Computed values

compound, space group, case, functional, remark, average volume per atom [A^3/atom], measured
triclinic InHgBr4, P-1, -, MACE-MPA-0+D3(BJ) (machine-learned potential), -, 34, -
tetragonal V8N, P4_2/mnm, -, r²SCAN, -, 12, -
rhombohedral SnTiHfS6, R3, -, r2SCAN+D3(BJ), -, 22, -
LuCu4Al8, I4/mmm, -, PET-OMat-S (machine-learned potential), -, 15, -
monoclinic La5Si4, C2/m, -, PBEsol, -, 26, La5Si4 (P41212): volume 27.78 Å³/atom (diffraction)
B-Ta2O5, C2/c, +0.75% strain applied along the [100] axis, MACE-MPA-0 (machine-learned potential), -, 12, unstrained Ta2O5 (Pmmm): volume 12.73 Å³/atom (diffraction)
rhombohedral Ga2Sc3Y3N8, R3m, -, PBEsol, -, 12, -
hexagonal SnCuLu3Se7, P6_3, -, MACE-MPA-0 (machine-learned potential), doubtful, 24, -
monoclinic Sn4CdPbS6, P2/m, 6 GPa, r²SCAN, -, 22, -
tetragonal Cd2CuV, P4/mmm, -, LDA, -, 16, -
Mg6Pd8ZnCd, Cmmm, -, r²SCAN, -, 16, -
tetragonal Al4Ru5Ti, P4/mmm, 10 GPa, MS-PBEl, -, 13, -
orthorhombic Sn4Cd4Se7Te, Pmm2, -, PBEsol, -, 30, -
tetragonal WAs, I4_1md, -, rev-vdW-DF2, -, 17, -
trigonal Zn2BaAs2, P-3m1, +2% equibiaxial strain in (0001), PBEsol, -, 24, unstrained Zn2BaAs2 (Pnma): volume 23.19 Å³/atom (diffraction)
orthorhombic Cu5AuAg2, Amm2, 15 GPa, PET-OMat-S (machine-learned potential), -, 13, -
trigonal Pt2CuNiRh, P3m1, 3 GPa, BEEF-vdW, doubtful, 15, -
Ru2Co2Cu, I4mm, -, PBEsol, -, 12, -
monoclinic C4H4O2, P2_1, +2% equibiaxial strain in (001), HSE06+D3, -, 10, "unstrained C4H4O2 (P21): volume 10.77 Å³/atom (262 K, diffraction)"
As4PbS8, F-43m, at 4.5 GPa, PBEsol+D3, -, 21, -
Sn5Se6, R-3m, -1% biaxial strain in the (0001) plane, r2SCAN+rVV10, -, 26, -
hexagonal Al3NiIn3Ge2, P-62m, -, PBEsol, -, 18, -
ZrCd2, I41/amd, -2.25% biaxial strain in the (001) plane, PET-OMAD-S (machine-learned potential), -, 20, -
monoclinic Nb2La5O12, C2/m, +2.25% strain applied along the [100] axis, MACE-MPA-0 (machine-learned potential), -, 16, -
cubic HfAg2SO6, Fm-3m, 10 GPa, PBEsol, -, 10, -
rhombohedral Zn4HgS2Se3, R3m, -, HSE06, -, 23, -
C8H14O4, P1, at 1 GPa, PET-OMAD-S+D3(BJ) (machine-learned potential), -, 7, "C8H14O4 (P1) at ambient pressure: volume 8.53 Å³/atom (296 K, diffraction)"
cubic perovskite NbBaO3, Pm-3m, -, PBEsol, -, 14, volume 13.18 Å³/atom (diffraction)
SnZnSSe, P3m1, +3% biaxial strain in the (0001) plane, rev-vdW-DF2, -, 27, -
V6RhPd, Pm-3, -, PBEsol, -, 13, -
Mo2RhCo, P4/mmm, -, MACE-MPA-0 (machine-learned potential), -, 14, -
monoclinic Hf2La2O7, C2/m, -, PBEsol, -, 18, -